DFT results

We ran PBEsol+D3 on V_Zn (q = 0) (site 1 of 7) in magnesium zinc oxide MgZn₇O₈ in Cm (cell size N_atoms = 32) (remark: doubtful: the moment doesn't fit the electron count, so bands are partly filled on this k-mesh) and found that its M_tot per cell is 1.875 Bohr magnetons and its largest on-site spin moment is 0.396 Bohr magnetons. When Ag_Pt (next to 2 Co, 4 Fe, 2 Ni and 4 Pt) in Fe₄Co₂Pt₅Ni₅ intermetallic in Amm2 (1-in-10 replacement) is calculated with r²SCAN, the electronic density of states near the Fermi level (within about 0.4 eV) is 0.562 states/eV per atom, the spin polarisation of the electronic states near the Fermi level is -45.02 %, the M_tot per cell is 43.49 Bohr magnetons and the largest on-site spin moment is 3.336 Bohr magnetons. When Cl_C in CuBC₄N₄ in P-43m (1-in-16 replacement) is calculated with GGA-PBEsol, the unit-cell edge length a is 5.378 Å, the average distance from the impurity site to its closest neighbour is 1.627 Å and the ΔV_atom/V_atom is 0.380 %. In the lab, PbO (P4/nmm) shows a band gap of 1.94 eV (300 K, optical absorption). When PbO in P4/nmm is calculated with PBEsol+D3(BJ), the theoretical band gap is 1.3 eV. When a sheet of SnZnSeTe in P63mc (2 layers) is calculated with HSE (remark: doubtful), the EA is 5.4 eV. When Cs₂TiBr₅I in I4mm is calculated with DFT-LDA (remark: doubtful: it includes the strain energy of another functional's geometry), the formation enthalpy is -1.8 eV per atom. We ran r2SCAN+D3(BJ) on TaWS2Se2 in P3m1 and found that its electronic density of states near the Fermi level (within about 0.4 eV) is 0.348 states/eV per atom. We ran AM05 on Mn2CoIn in F-43m (remark: doubtful) and found that its electronic density of states near the Fermi level (within about 0.4 eV) is 0.768 states/eV per atom, its spin polarisation of the electronic states near the Fermi level is 17.44 % and its largest on-site spin moment is 3.060 Bohr magnetons. We ran MS-PBEl on the (100) surface of OsTe2 in Pnnm (10.5 Å film) (remark: doubtful) and found that its E_vac − EF is 4.5 eV. When Hf_Mg (3-fold site) in Mg₃BN₃ in P6₃/mmc (1-in-18 replacement) is calculated with DFT-LDA (remark: doubtful), the M_tot per cell is 0.000 Bohr magnetons. We ran r²SCAN on the lanthanum yttrium tin nitride La₄Y₂Sn₃N₂ in Imm2 and found that its average volume per atom is 28 Å3/atom. When Cl_O (next to 1 Ge and 1 Si) in GeSiN₂O in Pc (1-in-8 replacement) is calculated with HSE (remark: doubtful: two programs disagree under PBEsol), the ΔE_sub is 5.0 eV. We ran GGA-PBEsol on the (11-20) surface of LaIrAl₂ intermetallic in R3m (film 6.5 angstroms in thickness) and found that its electronic density of states near the Fermi level (within about 0.2 eV) is 0.704 states/eV per atom. When TiPtPdAu in I-4m2 is calculated with DFT-LDA (remark: doubtful: it includes the strain energy of another functional's geometry), the formation enthalpy is -0.7 eV per atom. When the tantalum bismuth sulfide Ta₃Bi₂S₆ in P6₃/mcm is calculated with r2SCAN+rVV10, the electronic density of states near the Fermi level (within about 0.4 eV) is 0.362 states/eV per atom. We ran DFT-LDA on the (100) surface of MgSn2Sb2 in Cmc21 (9.5 Å film) and found that its E_vac − EF is 4.1 eV.